First-principles data

Formula; Space group; Functional; Result; experiment
anatase (TiO2); -; LDA; "isotropic shear modulus μ (Hill approximation) 60.26 GPa; Hill-averaged Young's modulus 164.6 GPa; total energy with respect to the C2/m structure -7.45 meV/atom"; "TiO2 (P42/mnm): shear modulus 111.6 GPa (Hill average of measured elastic constants); TiO2 (phase not stated): Young's modulus 280 GPa (typical, dense ceramic)"
GaAlSb2; P3m1, trigonal; PBEsol; "isotropic shear modulus μ (Hill approximation) 29.47 GPa; Hill-averaged Young's modulus 74.58 GPa; elastic stiffness coefficient c11 96.83 GPa; elastic stiffness coefficient c12 35.24 GPa; elastic stiffness coefficient c13 24.97 GPa"; -